DFT results

Bi$_7$N$_8$O$_{32}$Ru [P2, No. 3] by HSE06 → theoretical band gap 2.69 eV
ordered TlInSe$_{0.5}$S$_{1.5}$ [C2/c, No. 15] by HSE06 → theoretical band gap 2.06 eV; vs experimental value: band gap 2.18 eV (layered, TlInS2 structural analog, 300 K, optical transmission and reflection)
Y8Ir24B5 [Pm-3m] by r2SCAN → volume 15.2 Å³ per atom
NSeTa$_2$ [R$\bar{3}$m, No. 166], no spin by r2SCAN → volume 15.7 Å³ per atom